DFT results

formula; symmetry; case; method; remark; result; experiment
ordered VTa0.5Nb0.5C2; Pmm2; -; MACE-MPA-0 (machine-learned potential); -; "Voigt–Reuss–Hill shear modulus 182.9 GPa; VRH Young's modulus 460.2 GPa; Poisson's ratio (Voigt–Reuss–Hill average) 0.258; aggregate compressional wave velocity VP 8.076 km s⁻¹; transverse sound velocity vt of the polycrystalline aggregate 4.611 km s⁻¹; elastic-constant Debye temperature TD 702.8 K"; -
RbNaMg2P2; P4mm; -; BEEF-vdW; -; "Voigt–Reuss–Hill shear modulus 14.79 GPa; VRH Young's modulus 37.45 GPa; second-order elastic constant C11 74.58 GPa; second-order elastic constant C12 5.61 GPa; second-order elastic constant C13 14.81 GPa"; -
Ba2AgAs; R3m; -; PET-OMat-S (machine-learned potential); -; "Voigt–Reuss–Hill shear modulus 9.88 GPa; VRH Young's modulus 25.34 GPa; second-order elastic constant C11 38.13 GPa; second-order elastic constant C12 16.92 GPa; second-order elastic constant C13 11.08 GPa; second-order elastic constant C33 25.54 GPa"; -
Sn3Ge3Se4Te2; Cm; -; PET-OMAD-S (machine-learned potential); -; "Voigt–Reuss–Hill shear modulus 20.30 GPa; VRH Young's modulus 51.64 GPa; Poisson's ratio (Voigt–Reuss–Hill average) 0.272; aggregate compressional wave velocity VP 3.247 km s⁻¹; transverse sound velocity vt of the polycrystalline aggregate 1.818 km s⁻¹; elastic-constant Debye temperature TD 203.9 K"; -
Si3GeSn2; I-4m2; -; PBEsol; -; "Voigt–Reuss–Hill shear modulus 42.69 GPa; VRH Young's modulus 105.6 GPa; second-order elastic constant C11 129.9 GPa; second-order elastic constant C12 24.00 GPa; second-order elastic constant C13 46.54 GPa"; -
In5As2Sb3; R-3m; -; MACE-MPA-0 (machine-learned potential); -; "Voigt–Reuss–Hill shear modulus 18.93 GPa; VRH Young's modulus 50.40 GPa; second-order elastic constant C11 74.79 GPa; second-order elastic constant C12 34.97 GPa; second-order elastic constant C13 41.48 GPa; second-order elastic constant C33 63.64 GPa"; -
ordered TiTe0.75Se0.25; C2; -; PET-OMat-S (machine-learned potential); -; "Voigt–Reuss–Hill shear modulus 59.43 GPa; VRH Young's modulus 147.5 GPa; Poisson's ratio (Voigt–Reuss–Hill average) 0.241; aggregate compressional wave velocity VP 5.120 km s⁻¹; transverse sound velocity vt of the polycrystalline aggregate 2.992 km s⁻¹; elastic-constant Debye temperature TD 361.4 K"; -
coloradoite (mercuric telluride); -; at 1 GPa; PBEsol; -; "Voigt–Reuss–Hill shear modulus 13.91 GPa; VRH Young's modulus 37.98 GPa; second-order elastic constant C11 57.24 GPa; second-order elastic constant C12 41.92 GPa; second-order elastic constant C44 20.72 GPa; Poisson's ratio (Voigt–Reuss–Hill average) 0.365"; "HgTe (F-43m) at ambient pressure: shear modulus 14.7 GPa, Young's modulus 39.4 GPa (290 K, Hill average from single-crystal stiffnesses), C12 36.76 GPa (single crystal, 290 K, ultrasonic), C44 20.4 GPa (single crystal, 290 K), Poisson's ratio 0.344 (isotropic average of measured elastic constants); HgTe (sphalerite, F-43m) at ambient pressure: C11 53.61 GPa (300 K)"
BaMgNa2V2O8; P-3; -; PBEsol; -; "Voigt–Reuss–Hill shear modulus 36.30 GPa; VRH Young's modulus 93.52 GPa; second-order elastic constant C11 125.3 GPa; second-order elastic constant C12 57.75 GPa; second-order elastic constant C13 40.94 GPa"; -
Sn2Ge4SiC; Fmm2; -; HSE06; -; "Voigt–Reuss–Hill shear modulus 55.26 GPa; VRH Young's modulus 135.0 GPa; frequency of the highest optical mode at Γ in the computed cell 573.3 cm⁻¹; Poisson's ratio (Voigt–Reuss–Hill average) 0.222; Vickers hardness (empirical model) 8.345 GPa; aggregate compressional wave velocity VP 5.349 km s⁻¹"; -
Cu2B2Te3S; C2; -; PET-OMat-S (machine-learned potential); -; "Voigt–Reuss–Hill shear modulus 43.31 GPa; VRH Young's modulus 109.3 GPa; Poisson's ratio (Voigt–Reuss–Hill average) 0.262; aggregate compressional wave velocity VP 4.760 km s⁻¹; transverse sound velocity vt of the polycrystalline aggregate 2.704 km s⁻¹; elastic-constant Debye temperature TD 331.1 K"; -
LiSr2AsO; P4/mmm; -; SG4; -; "Voigt–Reuss–Hill shear modulus 43.64 GPa; VRH Young's modulus 104.1 GPa; second-order elastic constant C11 129.3 GPa; second-order elastic constant C12 26.83 GPa; second-order elastic constant C13 26.91 GPa; second-order elastic constant C33 93.73 GPa"; -
ordered In0.75Al0.25As0.5Sb0.5; Cmm2; -; PBEsol; -; "Voigt–Reuss–Hill shear modulus 24.05 GPa; VRH Young's modulus 62.31 GPa; Poisson's ratio (Voigt–Reuss–Hill average) 0.295; Vickers hardness (empirical model) 3.632 GPa; aggregate compressional wave velocity VP 3.947 km s⁻¹; transverse sound velocity vt of the polycrystalline aggregate 2.127 km s⁻¹"; -
In4SnO8; C2/m; -; PBEsol; -; "Voigt–Reuss–Hill shear modulus 32.00 GPa; VRH Young's modulus 81.75 GPa; Poisson's ratio (Voigt–Reuss–Hill average) 0.278; aggregate compressional wave velocity VP 4.061 km s⁻¹; transverse sound velocity vt of the polycrystalline aggregate 2.254 km s⁻¹"; -
CaPd2P4; I4/mmm; -; PBEsol; -; "Voigt–Reuss–Hill shear modulus 25.98 GPa; VRH Young's modulus 72.14 GPa; second-order elastic constant C11 195.9 GPa; second-order elastic constant C12 58.49 GPa; second-order elastic constant C13 70.05 GPa; second-order elastic constant C33 180.7 GPa"; -
Fr2Na3Br5; C2/m; -; PET-MAD-S 1.6 (machine-learned potential); -; "Voigt–Reuss–Hill shear modulus 7.86 GPa; VRH Young's modulus 20.15 GPa; Poisson's ratio (Voigt–Reuss–Hill average) 0.283; aggregate compressional wave velocity VP 2.486 km s⁻¹; transverse sound velocity vt of the polycrystalline aggregate 1.369 km s⁻¹; elastic-constant Debye temperature TD 137.3 K"; -
Fr2AgBiCl6; Fm-3m; -; PET-MAD-S 1.6 (machine-learned potential); -; "Voigt–Reuss–Hill shear modulus 11.92 GPa; VRH Young's modulus 31.51 GPa; second-order elastic constant C11 54.92 GPa; second-order elastic constant C12 16.59 GPa; second-order elastic constant C44 8.59 GPa; Poisson's ratio (Voigt–Reuss–Hill average) 0.321"; -
AuRhCu2; P4/mmm; -; PET-OMAD-S (machine-learned potential); doubtful: it relaxed to a cell whose proportions differ from the given one's by over 8%; "Voigt–Reuss–Hill shear modulus 48.25 GPa; VRH Young's modulus 132.9 GPa; second-order elastic constant C11 245.1 GPa; second-order elastic constant C12 135.4 GPa; second-order elastic constant C13 171.9 GPa; second-order elastic constant C33 187.4 GPa"; -
Cr2FeIr9; P-3m1; -; MACE-MPA-0 (machine-learned potential); -; "Voigt–Reuss–Hill shear modulus 221.7 GPa; VRH Young's modulus 547.1 GPa; frequency of the highest optical mode at Γ in the computed cell 221.9 cm⁻¹; mixing enthalpy with respect to Pm-3m FeIr3 and Pm-3m CrIr3 -10.03 meV/atom; Poisson's ratio (Voigt–Reuss–Hill average) 0.234; aggregate compressional wave velocity VP 5.850 km s⁻¹"; -
Ba3Zn2Sb4; C2/m; -; MACE-MPA-0 (machine-learned potential); -; "Voigt–Reuss–Hill shear modulus 16.17 GPa; VRH Young's modulus 40.12 GPa; Poisson's ratio (Voigt–Reuss–Hill average) 0.241; aggregate compressional wave velocity VP 2.922 km s⁻¹; transverse sound velocity vt of the polycrystalline aggregate 1.708 km s⁻¹; elastic-constant Debye temperature TD 173.6 K"; -
Hf4ZnGaC2; P-6m2; -; SevenNet-0 (machine-learned potential); -; "Voigt–Reuss–Hill shear modulus 48.76 GPa; VRH Young's modulus 128.7 GPa; second-order elastic constant C11 199.8 GPa; second-order elastic constant C12 77.89 GPa; second-order elastic constant C13 92.13 GPa; second-order elastic constant C33 152.3 GPa"; -
half-Heusler TiPtGe; F-43m; -; PET-OMAD-S (machine-learned potential); -; "Voigt–Reuss–Hill shear modulus 58.20 GPa; VRH Young's modulus 155.2 GPa; second-order elastic constant C11 205.9 GPa; second-order elastic constant C12 130.1 GPa; second-order elastic constant C44 77.54 GPa; Poisson's ratio (Voigt–Reuss–Hill average) 0.334"; -
barium aluminum niobate; Fm-3m; -; PET-OMat-S (machine-learned potential); -; "Voigt–Reuss–Hill shear modulus 89.50 GPa; VRH Young's modulus 225.9 GPa; second-order elastic constant C11 236.8 GPa; second-order elastic constant C12 118.7 GPa; second-order elastic constant C44 118.2 GPa; frequency of the highest optical mode at Γ in the computed cell 723.3 cm⁻¹"; -
rhombohedral BTO; -; at 5 GPa; r²SCAN; doubtful: two programs disagree under PBEsol; "Voigt–Reuss–Hill shear modulus 75.08 GPa; VRH Young's modulus 193.4 GPa; Poisson's ratio (Voigt–Reuss–Hill average) 0.288; aggregate compressional wave velocity VP 6.381 km s⁻¹; transverse sound velocity vt of the polycrystalline aggregate 3.483 km s⁻¹; elastic-constant Debye temperature TD 498.1 K"; BaTiO3 (P4mm) at ambient pressure: shear modulus 38 GPa (ceramic, 298 K, about 99% dense, ultrasonic), Young's modulus 118 GPa (ceramic), Poisson's ratio 0.34 (ceramic, 298 K, about 99% dense, ultrasonic), longitudinal speed of sound 5.5 km/s, transverse speed of sound 3160 m/s, or 3.16 km/s (298 K, poled ceramic, constant D)